When Li<sub>3</sub>Cu<sub>3</sub>PAs [#156] (+2% uniaxial strain parallel to [1-100]) is calculated with DFT (PBEsol), the volume per atom is 13.4 Å³ per atom. Measurements on unstrained Au5Sn (R32) find a volume of 17.88 Å³/atom (diffraction). When Au5Sn [R32] (-2.25% biaxial strain in the (0001) plane) is calculated with DFT (PBE), the volume per atom is 18.5 Å³ per atom. Experiment gives unstrained HfO2 (P21/c) a volume of 11.53 Å³/atom (diffraction). When monoclinic HfO2 [P21/c] (+2% biaxial strain in the (001) plane) is calculated with DFT (PBE), the volume per atom is 12.1 Å³ per atom. We ran CHGNet 0.3.0 (machine-learned potential) on TiRuO<sub>4</sub> [#65] and found that its volume per atom is 11.0 Å³ per atom. We ran DFT (PBE) on RuCuAl2 [P4/mmm] (-2% biaxial strain in the (100) plane) and found that its volume per atom is 13.2 Å³ per atom. In experiments on PdTe2 (P-3m1) at ambient pressure, the volume is 23.90 Å³/atom (113 K, diffraction). We ran PET-MAD-S 1.6 (machine-learned potential) on 1T-PdTe<sub>2</sub> (at 1 GPa) and found that its volume per atom is 24.8 Å³ per atom. Experiment gives K2PtF6 (P-3m1) a volume of 14.81 Å³/atom (diffraction). When K<sub>2</sub>PtF<sub>6</sub> [#164] is calculated with SevenNet-0 (machine-learned potential), the volume per atom is 15.9 Å³ per atom. Measurements on unstrained Sc2H3P3O9 (P63/m) find a volume of 13.52 Å³/atom (293 K, diffraction). When Sc2H3P3O9 [P63/m] (+2.4% biaxial strain in the (0001) plane) is calculated with SevenNet-0 (machine-learned potential), the volume per atom is 15.1 Å³ per atom.